DFT results

crystal, space group, case, functional, remark, result, expt.
AgCNS, Pnnm, -, DD-RSH-CAM, -, calculated widest gap near the Fermi level 4.910 eV; calculated gap between filled and empty levels 4.910 eV, "AgCNS (C2/c): band gap 3.4 eV (powder, nanostructure, diffuse reflectance)"
WSnS3Te, Imm2, -, WC, -, density of states within about 0.4 eV of the Fermi level 0.359 states/eV per atom, -
NbPd9Ag2, P4/mmm, "Li_Ag, 1 of 4 replaced", r2SCAN+D3(BJ)-ATM, -, substitution energy -0.80 eV, -
LaY3Ag2, P4/mmm, -, DFT (LDA), -, density of states within about 0.4 eV of the Fermi level 1.112 states/eV per atom, -
CdSbO2Cl, P21/m, "(110) surface plane, thickness t = 13.2 Å", r2SCAN+rVV10, -, surface energy 0.58 J/m2, -
LaAu2GaSn, P4/nmm, "(100) surface, 6.8 Å film", HISS+SOC, -, work function 4.05 eV, -
ordered Sn0.5Ge0.4375Si0.0625, P3m1, "neutral V_Sn (site 4 of 8), supercell of 48 atoms", DFT-PBEsol, -, density of states within about 0.4 eV of the Fermi level 0.209 states/eV per atom, -
CsRbBi2O5, P1, -, evGW0@r2SCAN, -, calculated band gap 3.01 eV, -
Ag2GeTe3, Cc, "(010) surface plane, thickness t = 6.7 Å", HSEsol+SOC, -, electron affinity 4.90 eV, -
CuTa2O6, P-1, "(001) surface plane, thickness t = 5.9 Å", DFT-HSE06, not the ground state, net moment 0.11 μB/atom, -
IrCo7Ni2, C2/m, "(110) surface, 9.8 Å film", DFT-r2SCAN, -, work function 4.49 eV, -
Pt3O4, Pm-3n, -, DFT-r2SCAN, -, lattice constant a 5.606 Å; density 12.24 g/cm³; mean distance to the nearest neighbour 1.982 Å; mean distance from O to its 3 nearest neighbours 1.982 Å, a = 5.585 Å; Pt3O4 (cubic): density 12.3 g/cm³